With HSE06+D3, we obtain for rhombohedral LaFCl2 in R3m (under an applied pressure of 4 GPa) an average volume per atom of 21.4 Å³ per atom. With rev-vdW-DF2, we obtain for orthorhombic TiOCl in Pmmn (under uniaxial strain of -1.5% in the [010] direction) an average volume per atom of 16.0 Å³ per atom. As measured, unstrained TiOCl (Pmmn) has a volume of 17.14 Å³/atom (diffraction). With r2SCAN, we obtain for MgPtGa in P63/mmc a density of 9.905 g/cc, a mean nearest-neighbour distance of 2.654 Å, a unit-cell parameter a of 4.369 Å, a unit cell dimension c of 5.865 Å and a min. NN distance for Pt of 2.522 Å. With r2SCAN+rVV10, we obtain for rhombohedral Sn2ZrS3Se3 in R3 a hole effective mass m_h* harmonically averaged over directions of 0.440 m0. Calculations on monoclinic TiScNa2Se4 in P2/m with r2SCAN yield an average volume per atom of 22.1 Å³ per atom. With PBEsol, we obtain for Mg2ScTaO6 in R3 a calculated smallest valence-to-conduction band gap at the same k-point of 4.480 eV. Calculations on orthorhombic ordered W0.75Mo0.25S2 in Imm2 (ε_biax = -3% in the (010) plane) with rev-vdW-DF2 yield an average volume per atom of 17.1 Å³ per atom. Calculations on Ti4N2O5 in I4cm with HSE06 yield a density of 4.697 g/cc, a mean nearest-neighbour distance of 1.982 Å, a unit-cell parameter a of 9.497 Å, a unit cell dimension c of 9.390 Å and an average Ti-site bond length (first coordination sphere) of 2.046 Å. Calculations on YCuGa in C2/m with BEEF-vdW yield a density of states within about 0.2 eV of the Fermi energy of 0.549 states/eV per atom. Calculations on cubic ZnCr4Mo in F-43m with PBEsol yield a frequency of the lowest Γ-point optical mode (negative values denote imaginary frequencies) of 178.0 cm⁻¹. With HSE06, we obtain for tetragonal InTe in I4/mcm an average volume per atom of 33.0 Å³ per atom. Experimentally, InTe (Fm-3m) has a volume of 29.22 Å³/atom (diffraction). With LDA, we obtain for TiSn3S7Te in P3m1 (remark: doubtful: the average over energy may be far from the value at the Fermi level itself, and can even change the other way) a density of states within about 0.4 eV of the Fermi energy of 0.298 states/eV per atom. With TPSS, we obtain for Rb3Cl2Br in P-3m1 (on the lattice of K3Cl2Br) (remark: doubtful) a hole effective mass m_h* harmonically averaged over directions of 2.124 m0. With DSH, we obtain for tetragonal InO in P41212 a calculated smallest valence-to-conduction band gap at the same k-point of 4.509 eV. Calculations on orthorhombic Np2KTe6 in Immm (ε_biax = +3% in the (001) plane) with PBEsol yield a unit-cell parameter a of 4.330 Å, a lattice parameter b of 6.184 Å, a unit cell dimension c of 22.24 Å, a density of 7.132 g/cc, a mean nearest-neighbour distance of 3.074 Å and a d_min(Np–first shell) of 3.068 Å. With HSE06, we obtain for monoclinic Ta3Hf2W3C8 in P2/m (same cell size and shape as Cr3Hf2Ta3C8) a density of states within about 0.4 eV of the Fermi energy of 0.225 states/eV per atom. Calculations on rhombohedral LaH2Cl in R-3m with rev-vdW-DF2 yield a frequency of the lowest Γ-point optical mode (negative values denote imaginary frequencies) of 48.41 cm⁻¹. Calculations on trigonal Hf3B2N in P-3m1 with PBEsol yield a ΔE_f of -1.02 eV atom⁻¹. With MACE-MPA-0 (machine-learned potential), we obtain for orthorhombic Ni3La2 in Cmce (+2% uniaxial deformation along [001], cell otherwise fixed) a strain-induced change in total energy of 1.963 meV/atom and a uniaxial stress σ (positive in tension) of 1.610 GPa. With PBEsol, we obtain for orthorhombic Ca2SiTe4 in Imma (Imma configuration, 62% heteroatomic pairs) a density of states within about 0.4 eV of the Fermi energy of 0.301 states/eV per atom and a ΔE vs. Cmmm order of 154.9 meV/atom. With r2SCAN, we obtain for rhombohedral Sn3TiS8 in R-3m (ε_biax = +2% in the (11-20) plane) a strain-induced change in total energy of 5.262 meV/atom and a ⟨σ_∥⟩ (tension positive) of 1.909 GPa. Calculations on cubic RhPbRbF6 in F-43m (under an applied pressure of 6 GPa) with HSE06 yield a unit-cell parameter a of 7.901 Å, a density of 6.862 g/cc, a mean nearest-neighbour distance of 2.138 Å, a d_min(Rh–first shell) of 1.950 Å, a maximum first-shell Rh–neighbour separation r_max of 1.950 Å and a relative change in volume ΔV/V_0 of -10.17 %. With revTPSS, we obtain for trigonal NbHf2Se2Te4 in P3m1 (remark: doubtful: it includes the strain energy of another functional's geometry) a ΔE_f of -0.88 eV atom⁻¹. With PBEsol, we obtain for PtTlSe in C2/m an average volume per atom of 24.4 Å³ per atom. With PBEsol, we obtain for SrC2-II in C2/c a Debye temperature from elastic constants of 260.9 K. Calculations on Ni3Cd in Pmm2 with r2SCAN (remark: doubtful) yield a ΔE_f of 0.20 eV atom⁻¹. With WC, we obtain for orthorhombic CrTi5 in Cmmm (remark: doubtful: it includes the strain energy of another functional's geometry) a ΔE_f of 0.03 eV atom⁻¹. Calculations on tetragonal Co3NiHf8 in P4/mmm with LDA yield a net spin moment of 0.04 μB per atom. Calculations on Mn2FeGe3 in Cmmm with r2SCAN yield a ΔE_f of -0.09 eV atom⁻¹. Calculations on triclinic GaAl2Zn3Au3Ti3 in P-1 (P-1 configuration, 44% heteroatomic pairs) with r2SCAN yield a ΔE_f of -0.40 eV atom⁻¹. With r2SCAN, we obtain for orthorhombic ordered Zr0.5Ti0.5O2 in Pmmm (under uniaxial strain of +2.4% in the [010] direction) a unit-cell parameter a of 3.101 Å, a lattice parameter b of 6.849 Å, a unit cell dimension c of 6.743 Å, a density of 4.709 g/cc, a mean nearest-neighbour distance of 2.020 Å and a d_min(O–first shell) of 1.999 Å. Experiment gives unstrained Zr0.5Ti0.5O2 (orthorhombic, Pbcn) a density of 5.15 g/cm³ (theoretical density from unit cell). With MACE-MPA-0 (machine-learned potential), we obtain for orthorhombic In3BSb4 in Amm2 a bulk modulus B_0 of 46 GPa.